Calculated properties

| formula | symmetry | system | functional | remark | result | experimental value |
|---|---|---|---|---|---|---|
| LaSbOSe2 | P4/nmm | - | r²SCAN+rVV10 | - | magnetic moment 0.00 Bohr magnetons per atom | - |
| PbO2 | Fm-3m | - | r²SCAN+rVV10 | - | V/N 12.4 Å3/atom | PbO2 (P42/mnm): volume = 13.88 Å³/atom (diffraction) |
| Sc2O2S | P63/mmc | - | HSE06 | - | theoretical min. direct gap 3.78 eV | - |
| 3C-BP voltage-blocking layer 20 µm thick with a dopant concentration of 4·10¹⁵ cm⁻³ | - | - | VASP (PBE) | - | VBR 288 V; maximum electric field at breakdown 0.666 MV/cm; E-field for an electron avalanche coefficient of 10⁴ cm⁻¹ 0.759 MV/cm | - |
| Ca2Sr4Se3Cl6 | P31m | - | rev-vdW-DF2 | - | magnetic moment 0.00 Bohr magnetons per atom | - |
| Hg3PbCaCl12 | C2 | - | HSE06+D3 | - | magnetic moment 0.00 Bohr magnetons per atom | - |
| PbPd3 | Pm-3m | compare: elements | LDA | - | DFT-LDA atomic volume 15.99 Å3/atom; E_f (LDA) -0.307 eV/atom | volume = 16.16 Å³/atom (diffraction), formation enthalpy = -118.4 kJ/mol (high-temperature direct synthesis calorimetry) |
| Ga2PtCe(010) | Cmcm | - | RPBE | on (010), nearest to Ga | Ea(N2(g) dissociative adsorption, RPBE) 0.98 eV; dissociation barrier of adsorbed N2 (RPBE) 1.18 eV; transition-state energy ETS for dissociative adsorption of N2 with the RPBE functional 0.98 eV; DFT-RPBE energy of side-by-side N2 dissociation products -0.03 eV | - |